La3B2N5 (P21/c)
functional: r2SCAN
bulk modulus: 131 GPa

La3CuZn2 (P4/mmm)
functional: r2SCAN
bulk modulus: 52 GPa

La3PdAl3Si2 (P-62m)
functional: r2SCAN
bulk modulus: 77 GPa

Ga4Sb3As (P-43m)
functional: r2SCAN+rVV10
bulk modulus: 59 GPa

La2Mn2Ge2C (C2/m)
functional: r2SCAN
bulk modulus: 81 GPa

BaCaFe4O7 (Cc)
functional: r2SCAN+U
bulk modulus: 103 GPa

Ag2CuTaTe4 (P-42m)
functional: r2SCAN+rVV10
bulk modulus: 27 GPa

Eu5SiO4Cl6 (C2/c)
functional: r2SCAN
bulk modulus: 44 GPa

YNbPd2Sn2 (Pmn21)
functional: r2SCAN
bulk modulus: 115 GPa

Ho2CuGe4O12 (P-1)
functional: r2SCAN
bulk modulus: 103 GPa

Ba4PtCuZn2 (P-6m2)
functional: r2SCAN+rVV10
bulk modulus: 14 GPa

rhombohedral Al4C3 (R-3m)
functional: r2SCAN
bulk modulus: 171 GPa
lab value: bulk modulus = 233 GPa

La3MgIn2 (P-3m1)
functional: r2SCAN
bulk modulus: 45 GPa

V5Cr4Ir (P4/mmm)
functional: r2SCAN
bulk modulus: 150 GPa

Ni2RhB (Cmcm)
functional: r2SCAN
bulk modulus: 253 GPa

hexagonal MnNiGa (P63/mmc)
functional: r2SCAN
bulk modulus: 139 GPa
lab value: bulk modulus = 93.7 GPa (hexagonal, low-pressure, 300 K, synchrotron powder XRD in diamond anvil cell)

C13H11CoNO6 (P-1)
functional: r2SCAN+rVV10
bulk modulus: 30 GPa

Zr9Mo4O3 (P63/mmc)
functional: r2SCAN
bulk modulus: 165 GPa

TiRh3Zn2 (Cmmm)
functional: r2SCAN
bulk modulus: 204 GPa

GaAlN2 (Pmc21)
functional: r2SCAN
bulk modulus: 204 GPa

Be2TeSe (I-42d)
functional: r2SCAN
bulk modulus: 68 GPa

Ba3Sr3Ca (P63/m)
functional: r2SCAN
bulk modulus: 11 GPa

Gd3CuSiS7 (P63)
functional: r2SCAN
bulk modulus: 73 GPa

La4SnSeS2 (P2/m)
functional: r2SCAN+rVV10
bulk modulus: 71 GPa